DFT results

With WC, we obtain for HfBaSe3 (Amm2, orthorhombic) (remark: doubtful: the gap is so narrow that the bands may be inverted) an effective mass of electrons of 0.19 mₑ. With PET-OMat-S (machine-learned potential), we obtain for Mn4SSe3 (Amm2) (remark: not the ground state) a Voigt–Reuss–Hill shear modulus of 19.66 GPa, an isotropic Young's modulus in the Voigt–Reuss–Hill (VRH) scheme of 51.67 GPa, a VRH Poisson's ratio of 0.314, a longitudinal acoustic velocity (polycrystalline average) of 4.243 km/s, a polycrystalline transverse sound velocity of 2.208 km/s and a ΘD (elastic) of 251.1 K. With r2SCAN+rVV10, we obtain for CoI3 (C2/m) (+1.6% uniaxial strain along [010]) a first-shell I bond distance (max.) of 2.611 angstrom and an average lateral strain of -0.369 %. With r2SCAN, we obtain for PdPtSi4 (R-3m, rhombohedral) an electronic DOS in a window of about ±0.2 eV centered on the Fermi energy of 0.295 states/eV per atom. With r2SCAN, we obtain for AlGa5Ag4 (P4/mmm, tetragonal) a cell volume per atom of 16.9 Å^3/atom. With r2SCAN, we obtain for Mo5Mn4Ti (P4/mmm, tetragonal) (remark: doubtful) an E_f of 0.16 eV/atom. With SevenNet-0 (machine-learned potential), we obtain for TiHfSr2Se6 (P4mm, tetragonal) a minimum optical phonon frequency ω_min at the Γ point (imaginary modes negative) of -79.33 1/cm. Calculations on ZrHfLi4Na4O8 (P-1, triclinic) with MACE-MPA-0 (machine-learned potential) yield a minimum optical phonon frequency ω_min at the Γ point (imaginary modes negative) of 96.85 1/cm. With SCAN+rVV10, we obtain for wurtzite CdTe (P63mc) a cell volume per atom of 34.4 Å^3/atom. Experimentally, CdTe (F-43m) has a volume of 34.01 Å³/atom (diffraction). Calculations on RhCoCuF6 (P312, trigonal) (spins up-up-down) with HSE06 (remark: doubtful: differences from other cells or methods may come from unequal k-meshes, smearings or other settings) yield a computed bandgap of 1.55 eV. Calculations on ZnEu (Pnma, orthorhombic) with r2SCAN (remark: doubtful: it relaxed to a cell whose proportions differ from the given one's by over 8%) yield a cell volume per atom of 27.7 Å^3/atom. Experiment gives ZnEu (Pm-3m) a volume of 27.61 Å³/atom (diffraction). Calculations on Sn2Pd3Ag3 (R3m, rhombohedral) with PBEsol yield a computed bandgap of 0.00 eV.